Simulation summary

ruthenium(VIII) oxide [C2/c, monoclinic], -0.75% axial strain in the [100] direction by MACE-MPA-0+D3(BJ) (machine-learned potential) → E(ε) − E(0) 0.106 meV atom⁻¹, uniaxial tensile stress (negative in compression) -0.303 GPa
C1 N1 Ta2 [P-3m1, trigonal] by rSCAN → calculated band gap 0.0 eV
SrPt4Sn [F-43m] by r2SCAN meta-GGA (remark: without LO-TO splitting) → ω_max(Γ) 211 cm⁻¹
Mo1 Pt4 W1 [C2/m, monoclinic], ε_biax = +0.8% in the (100) plane by MGGAC → N(E) within ~0.2 eV of EF 0.557 states/eV per atom
Al2PbZrO6 [R3] by r²SCAN0 → calculated Eg^dir 5.743 eV, 50th-percentile optical transition energy 10.34 eV
Al1 In4 Sb5 [R-3m, rhombohedral] by GGA-PBEsol → enthalpy of formation 0.0 eV atom⁻¹
RbAu3S2 [C2/m] by GGA-PBEsol → conduction-band effective mass 0.39 m_0
CrPd8 [I4/mmm], spins alternating (001) planes by r2SCAN meta-GGA (remark: doubtful: it includes the strain energy of another functional's geometry) → ΔE vs. ferromagnetic start -11.99 meV per Cr atom
Mg1 Se6 Si1 Y2 [R-3, rhombohedral] by vdW-DF-cx (remark: doubtful: it includes the strain energy of another functional's geometry) → enthalpy of formation -1.3 eV atom⁻¹
Fe1 Ni1 Pt2 [P-1, triclinic] by PET-OMat-S (machine-learned potential) → B0 168 GPa
Co1 Cu1 Ni8 Sn2 [P3m1, trigonal] by GGA-PBEsol → N(E) within ~0.4 eV of EF 1.103 states/eV per atom, spin polarization around the Fermi energy -34.75 %, maximum atom-resolved spin moment 1.914 μ_B
tin monocarbide [P63mc, hexagonal], +1.6% axial strain in the [11-20] direction by optB88-vdW → directional harmonic mean hole mass ⟨1/mh*⟩⁻¹ 0.239 m_0, E(ε) − E(0) 2.861 meV atom⁻¹, uniaxial tensile stress (negative in compression) 3.396 GPa
Hg3 Mg2 Te7 Zn2 [R3m, rhombohedral] by BLYP (remark: doubtful: it includes the strain energy of another functional's geometry) → enthalpy of formation -0.5 eV atom⁻¹
Co1 Fe2 Ni3 Pt2 [Pmmm, orthorhombic], at p = 4 GPa by GGA-PBEsol → V/N 12 Å³/atom
Co4 Sb1 Sc5 [P4/mmm, tetragonal] by vdW-DF-cx → net magnetization 0.0 μB/atom
cubic sodium niobium oxide, at p = 4 GPa by HSE06 hybrid DFT → V/N 12 Å³/atom; vs experimental value: NaNbO3 (Pm-3m) at ambient pressure: volume 12.24 Å³/atom (diffraction)
cubic strontium hafnium oxide [Pm-3m, cubic], relaxed from Pmmm by GGA-PBEsol → V/N 14 Å³/atom
Fe1 Mo2 Pt9 [P4/mmm, tetragonal] by BEEF-vdW → N(E) within ~0.4 eV of EF 1.173 states/eV per atom, spin polarization around the Fermi energy -5.19 %, maximum atom-resolved spin moment 3.249 μ_B
Ba1 Pd1 Sn2 [Cmcm, orthorhombic] by GGA-PBEsol → enthalpy of formation -0.7 eV atom⁻¹
rutile-type tantalum(IV) oxide, ε_biax = -3.6% in the (110) plane by GGA-PBEsol → N(E) within ~0.2 eV of EF 0.344 states/eV per atom, E(ε) − E(0) 68.91 meV atom⁻¹, average in-plane stress (σxx + σyy)/2 (tensile > 0) -28.46 GPa
Ag3 Al1 Ga2 S6 [P31m, trigonal], P31m ordered phase, 33% dissimilar pairs by rSCAN (remark: doubtful: it includes the strain energy of another functional's geometry) → enthalpy of formation -0.6 eV atom⁻¹
Ni5 V1 [Cmmm, orthorhombic], +3% axial strain in the [001] direction by AM05 → N(E) within ~0.2 eV of EF 1.074 states/eV per atom
ludlockite PbFe4As10O22, ε_biax = -1% in the (001) plane by HISS (remark: not the ground state) → net magnetization 0.5 μB/atom
Au1 Ga1 Hg2 Te4 [I-4, tetragonal] by r²SCANh (remark: doubtful: the run may have ended in a false, metastable or unconverged electronic or spin state) → calculated Eg^dir 0.172 eV
Li1 Ni1 Pd1 Sc1 [F-43m, cubic], in the MgScPdNi lattice by HSE06 hybrid DFT → calculated band gap 0.0 eV
Ca2 Te3 Y1 [P-3m1, trigonal] by HISS → calculated band gap 0.0 eV
Al1 B4 P5 [Imm2, orthorhombic] by r2SCAN meta-GGA → V/N 13 Å³/atom
Al1 Fe1 Sn1 [I4mm, tetragonal], ε_biax = +1.5% in the (001) plane by SOGGA11 → N(E) within ~0.2 eV of EF 0.227 states/eV per atom, average Fermi velocity 5.223 10⁵ m/s, spin polarization around the Fermi energy 89.54 %, maximum atom-resolved spin moment 1.207 μ_B, E(ε) − E(0) 1.688 meV atom⁻¹, average in-plane stress (σxx + σyy)/2 (tensile > 0) 1.350 GPa
cubic double perovskite barium ferromolybdate, ε_biax = -0.8% in the (110) plane by MACE-MPA-0 (machine-learned potential) → E(ε) − E(0) 1.280 meV atom⁻¹, average in-plane stress (σxx + σyy)/2 (tensile > 0) -1.875 GPa
La2 S1 Te1 [R-3m, rhombohedral] by PBEsol+SOC → N(E) within ~0.2 eV of EF 0.391 states/eV per atom
Al4 Hf1 Ir5 [P4/mmm, tetragonal], +2.25% axial strain in the [001] direction by WC → N(E) within ~0.2 eV of EF 0.222 states/eV per atom
CdCoF5 [Immm], spins alternating (001) planes by N12 → calculated band gap 0.0 eV